Calculated properties

We ran r2SCAN on Cu3MoO6 (space group P-1) and found that its volume is 11.7 Å³/atom.
When fluorite-type ferrous fluoride is calculated with r2SCAN+U, the volume is 10.8 Å³/atom. In experiments on FeF2 (P42/mnm), the volume is 12.17 Å³/atom (diffraction).
When IrMg2H7 (space group Fm-3m, no. 225) is calculated with r2SCAN, the volume is 7.3 Å³/atom.
When BeK2Cl4 (space group Fd-3m, no. 227) is calculated with r2SCAN+rVV10, the volume is 25.9 Å³/atom.
When K2C2 (potassium carbide) (space group I4_1/acd, no. 142) is calculated with r2SCAN, the volume is 26.3 Å³/atom. Experimentally, it has a volume of 26.00 Å³/atom (diffraction).
We ran r2SCAN on ThCoTe3 (space group Cmcm, no. 63) and found that its volume is 25.8 Å³/atom.
We ran PBE on PdCs2O2 (space group Cmcm, no. 63) and found that its volume is 25.6 Å³/atom.
When VRu3 (space group P63/mmc) is calculated with r2SCAN, the volume is 13.4 Å³/atom.
When Mo2Pa2O11 (space group R-3m, no. 166) is calculated with r2SCAN, the volume is 21.1 Å³/atom.
When Li2K2GeS4 (space group C222, no. 21) is calculated with HSE06, the volume is 24.6 Å³/atom.
When Np2Ti (space group P6/mmm) is calculated with r2SCAN, the volume is 18.9 Å³/atom.
When OsLa6I10 (space group P-1, no. 2) is calculated with PBE, the volume is 45.3 Å³/atom. Experiment gives OsLa6I10 (P-1) a volume of 41.38 Å³/atom (293 K, diffraction).